Crystal & Space group & Case & Theory & Remark & Average volume per atom [Å³ per atom] & expt. \\
\hline
trigonal AgC2N3 & P3_121, no. 152 & +2% axial strain in the [1-100] direction & r2SCAN meta-GGA & doubtful: two programs disagree under PBEsol & 14 & unstrained AgC2N3 (Pnma): volume = 14.53 Å³/atom (diffraction) \\
MoNb & Fd-3m & - & DFT-LDA & - & 16 & - \\